{"formula": "ordered Mg0.5Zn0.5O", "sg": "Pmmn", "lab value": "Mg0.5Zn0.5O (alloy, P63mc): band gap 4.5 eV (film)", "xc": "HSE06 hybrid DFT", "theoretical smallest direct gap [eV]": 4.708}
{"formula": "S2TeZn3", "sg": "Imm2", "xc": "HSE06 hybrid DFT", "theoretical smallest direct gap [eV]": 2.121}
{"formula": "AuCsSe2Te", "sg": "C2/c", "xc": "HSE06 hybrid DFT", "theoretical smallest direct gap [eV]": 2.177}
{"formula": "ordered Cd0.4Hg0.6S0.4Te0.6(11-20)", "sg": "R3m", "case": "6.6 Å thick film", "xc": "HISS", "theoretical smallest direct gap [eV]": 1.967}
{"formula": "Cs2S4Sn2Sr(100)", "sg": "C2/m", "case": "7.9 Å thick film", "xc": "r2SCAN meta-GGA", "theoretical smallest direct gap [eV]": 2.070}
{"formula": "RaSr2F6", "sg": "I4/mmm", "case": "(100) surface, 4.2 Å film", "xc": "HSE06 hybrid DFT", "theoretical smallest direct gap [eV]": 7.382}
{"formula": "ordered Si0.5Sn0.5(001)", "sg": "P4_322", "case": "5.9 Å thick hydrogen-passivated film", "xc": "GW (G₀W₀@r2SCAN)", "theoretical smallest direct gap [eV]": 3.172}
{"formula": "CdCl2F2Rb2", "case": "film with its surfaces parallel to the (100) planes, thickness t ≈ 9 Å (ordered-cell indices)", "xc": "vdW-DF-cx", "theoretical smallest direct gap [eV]": 3.980}
{"formula": "Bi2SSb4Te8", "sg": "Cm", "case": "atomically thin sheet, 1-layer", "xc": "HSEsol+SOC", "theoretical smallest direct gap [eV]": 0.748}
{"formula": "AgInTiS3", "sg": "Cmcm", "xc": "HISS", "theoretical smallest direct gap [eV]": 0.601, "hole mass (harmonic mean over directions) [m_e]": 0.210}
{"formula": "ordered Cs0.6Rb0.4I", "sg": "C2/m", "xc": "mBEEF", "theoretical smallest direct gap [eV]": 4.760}
{"formula": "AlB2Ga2P5(010)", "sg": "Cm", "case": "3.5 Å thick film", "xc": "DFT (PBEsol)", "theoretical smallest direct gap [eV]": 1.688}